First-principles data

At the PBE0 level, C15 HfZn2 (space group Fd-3m) shows an average volume per atom of 17 Å^3/atom. When it is measured, the volume is 16.34 Å³/atom (diffraction).

At the HSEsol level, RbBi2 (space group Fd-3m) shows a Debye temp. of 119 K. Experiment gives it a Debye temperature of 127 K (single crystal, calorimetric, low-temperature specific heat).